{"compound": "orthorhombic Ca2SnSiTe6", "space_group": "Pnma, No. 62", "method": "r²SCAN", "calculated Eg (direct) [eV]": 0.33}
{"compound": "monoclinic Sc2SnO5", "space_group": "P2_1/c, No. 14", "system": "non-spin-polarized", "method": "r²SCAN", "ΔEf [eV per atom]": -3.05}
{"compound": "AlNbMoO7", "space_group": "P21/c", "method": "r²SCAN+rVV10", "ΔEf [eV per atom]": -2.67}
{"compound": "orthorhombic Ag2PtZrO5", "space_group": "Pmn2_1, No. 31", "method": "r²SCAN", "density ρ [g/cm³]": 7.99, "energy above the lowest-energy combination of other phases [meV/atom]": 73, "energy of cohesion [eV per atom]": 4.92}
{"compound": "orthorhombic Ba2Sb2Te5", "space_group": "P2_12_12_1, No. 19", "method": "HSEsol", "calculated Eg (direct) [eV]": 1.31, "calculated Eg^SOC [eV]": 0.88, "density ρ [g/cm³]": 6.03, "energy above the lowest-energy combination of other phases [meV/atom]": 17}
{"compound": "hexagonal La2O3", "space_group": "P-3m1, No. 164", "method": "the RPA on formation and cohesion (on r²SCAN's orbitals)", "RPA-calculated E_form [eV per atom]": -3.60, "observed": "formation enthalpy = -428.7 kcal/mol (hexagonal, 298.15 K)"}
{"compound": "tetragonal CaCu2O2", "space_group": "I4_1/amd, No. 141", "system": "light: 405, lifetime: 1, gap: HSE06, bands: semilocal", "method": "HSE06, without spin-orbit coupling", "calculated band gap Eg in the photovoltaic cell [eV]": 2.74}
{"compound": "Ga6B", "space_group": "P1", "method": "r²SCAN", "total magnetic moment per atom [μB per atom]": 0.00}
{"compound": "Mg3Mn2N4", "space_group": "C2/m", "method": "r²SCAN", "atomic volume [Å³ per atom]": 10.6}
{"compound": "SrGeO2", "space_group": "Pbcm", "method": "r²SCAN", "density ρ [g/cm³]": 4.88, "energy above the lowest-energy combination of other phases [meV/atom]": 79, "energy of cohesion [eV per atom]": 5.16}
{"compound": "MnFeSi5", "space_group": "P21/m", "method": "r²SCAN", "atomic volume [Å³ per atom]": 13.6}
{"compound": "rhombohedral BeCO3", "space_group": "R-3c, No. 167", "method": "r²SCAN", "calculated bandgap [eV]": 5.29}
{"compound": "monoclinic Cu2ScAlO4", "space_group": "P2_1/m, No. 11", "method": "r²SCAN", "atomic volume [Å³ per atom]": 11.3}
{"compound": "V5Si3", "space_group": "P63/mcm", "system": "no spin", "method": "r²SCAN", "atomic volume [Å³ per atom]": 13.0, "observed": "V5Si3 (I4/mcm): volume = 13.21 Å³/atom (diffraction)"}
{"compound": "rhombohedral SrScRhS4", "space_group": "R3m, No. 160", "method": "r²SCAN", "total magnetic moment per atom [μB per atom]": 0.00}
{"compound": "hexagonal Mn3In5O12", "space_group": "P-6m2, No. 187", "method": "HSE06", "calculated Eg (direct) [eV]": 1.64}